Ge₅SiC₂ (P3m1), neutral Ge-site vacancy (V_Ge) (next to 3 Ge and 1 Si), 32-atom cell
functional: r2SCAN
density of states within about 0.4 eV of the Fermi energy: 0.140 states/eV per atom

zinc-blende GaP(110), 7.7 Å film
functional: PBEsol
valence band maximum below the vacuum level: 5.4 eV
observed: ionisation energy 5.98 eV (single crystal, (110) face, 1x1 surface)

Cu2Al3, (010) film, about 9 Å thick ({331} on the underlying cubic axes), with Mg for the outermost Al
functional: PBE
density of states within about 0.2 eV of the Fermi energy: 0.413 states/eV per atom

AlBN2 (Cm), neutral B interstitial, 32-atom cell, from the pure elements
functional: PBE
E_form: 3.4 eV

SnPb₂SiCGe₃(010) (Amm2), 12.4 Å film
functional: PBEsol
E_vac − EF: 4.4 eV

Ge₃Si₃N₈ (Pm), neutral Ge-site vacancy (V_Ge) (site 2 of 3), 28-atom cell, from the pure elements
functional: RPBE
remark: doubtful: it includes the strain energy of another functional's geometry
E_form: 7.9 eV

InGaSe₂ (P3̄m1), 2D sheet, 3 layers
functional: PBE+D3(BJ)
remark: doubtful
valence band maximum below the vacuum level: 5.5 eV

AlGaAs₂(110) (P4/mmm), 8.0 Å film
functional: PBE
average nearest-neighbor distance: 2.625 Å
slab thickness between the outermost nuclei: 5.711 Å
minimum nearest-neighbour distance: 2.531 Å

BN (P6̄m2), 2D sheet, 1 layer
functional: vdW-DF-cx
calculated smallest direct gap: 4.548 eV
observed: BN (hexagonal (layered), P63/mmc): smallest direct gap 6.42 eV (film, 300 K, photocurrent excitation spectroscopy)

TaNbAl₆(010) (C2/m), 9.6 Å film
functional: PBE
density of states within about 0.2 eV of the Fermi energy: 0.451 states/eV per atom

Al2B2PN3 (Pm)
functional: PBEsol
remark: doubtful
density of states within about 0.4 eV of the Fermi energy: 0.152 states/eV per atom

aurostibite (AuSb₂), (001) facet, 6.7 Å film
functional: PBEsol
surface formation energy: 0.6 J m⁻²